| Crystal | Symmetry | System | Functional | Remark | Result | experimental value |
|---|---|---|---|---|---|---|
| Ti2Ru | #123 | - | r2SCAN | - | near-Fermi-level density of states (DOS, window half-width ≈ 0.2 eV) 0.826 states/eV per atom; direction-averaged ωp 4.043 eV; in-plane Drude plasma frequency 4.396 eV; ωp ∥ c 3.224 eV; ρ0λ averaged over transport directions 11.31 10⁻¹⁶ Ω m²; basal-plane resistivity scaling figure of merit (ρ0λ) 9.755 10⁻¹⁶ Ω m² | - |
| ScPdIn | Cmcm | - | r2SCAN | - | volume 19.0 Å3/atom | - |
| Pb4PBiO | #107 | using the Ba4PBiO cell parameters | HLE17 | - | calculated min. direct gap 0.737 eV | - |
| ZrAu | #129 | - | r2SCAN | - | E_f -0.61 eV atom⁻¹ | - |
| MgBiO3 | R-3 | -1% biaxial strain in the (10-10) plane | HISS | without LO-TO splitting | top zone-centre optical mode 683 1/cm | - |
| V3Cu | #65 | - | HSE06 | - | lowest q = 0 optical phonon frequency ν_opt (minus sign if imaginary) 77.72 1/cm | - |
| MgAuIn | #216 | - | PET-OMAD-S (machine-learned potential) | - | VRH shear modulus G 21.65 GPa; Hill-averaged Young's modulus 58.57 GPa; C11 93.65 GPa; C12 52.46 GPa; C44 22.39 GPa; polycrystalline Poisson's ratio ν (Hill average) 0.352 | - |
| CaCdCu4O6 | #25 | +3% (100) biaxial strain, out-of-plane dimension fixed | r2SCAN | - | ⟨dNN⟩ 1.947 Å; maximum distance from Cu to its first-shell neighbors 2.027 Å | - |
| CaSr3S4 | #123 | +1.5% biaxial strain parallel to (100) | PBEsol | - | E_strained − E_unstrained 3.889 meV/atom; half-trace of the in-plane stress tensor (compression negative) 1.589 GPa | - |
| Ti3Si | #139 | - | r2SCAN | - | E_f -0.45 eV atom⁻¹ | - |
| Al3PAs2 | #156 | under uniaxial strain of -1% in the [1-100] direction | r2SCAN | without LO-TO splitting | top zone-centre optical mode 437 1/cm | - |
| TaPd2Al | #65 | - | HISS+SOC | - | volume 15.0 Å3/atom | - |
| PdCu2 | #12 | - | MACE-MPA-0 (machine-learned potential) | - | volume 13.2 Å3/atom | - |
| Pd7Cd | #225 | under uniaxial strain of -2.4% in the [110] direction | PBEsol | - | volume 14.9 Å3/atom | - |
| Al4N3P | #156 | under 3 GPa | r2SCAN | - | lowest q = 0 optical phonon frequency ν_opt (minus sign if imaginary) 109.3 1/cm | - |
| YWB4 | P6/mmm | - | PBEsol | - | K0 247 GPa | - |
| β-cristobalite SiO2 | #122 | -0.8% biaxial strain parallel to (001) | non-SCC DFTB (tight binding) | - | volume 13.9 Å3/atom | unstrained SiO2 (P3121): volume = 12.58 Å³/atom (diffraction) |
| Zn4PbGeO8 | #216 | - | HSE06 | - | calculated min. direct gap 1.940 eV | - |
| SrSnF6 | #149 | - | r2SCAN | - | static dielectric constant ε0 6.0 | - |
| Nb2HgCl6 | #12 | - | r2SCAN+D3(BJ) | - | volumetric mass density 4.662 g/cm3; ⟨dNN⟩ 2.521 Å; lattice parameter a 12.98 Å; b lattice parameter 3.217 Å; c lattice constant 10.24 Å; β (conventional cell) 93.58 ° | - |
| Zr2MoAu | P4/mmm | +1.5% shear strain between [100] and [001] | PET-MAD-S 1.6 (machine-learned potential) | - | E_strained − E_unstrained 0.741 meV/atom; shearing stress (τ) 0.764 GPa | - |
| InAlPAs | R3m | -1% biaxial strain in the (0001) plane | r2SCAN | - | out-of-plane strain ε⊥ for the (0001) orientation 0.541 % | - |
| InGaSbAs | #129 | - | HSE06 | doubtful | near-Fermi-level density of states (DOS, window half-width ≈ 0.2 eV) 0.325 states/eV per atom | - |
| Sc2AlN3 | #71 | under 5 GPa | PBEsol | - | volume 10.1 Å3/atom | - |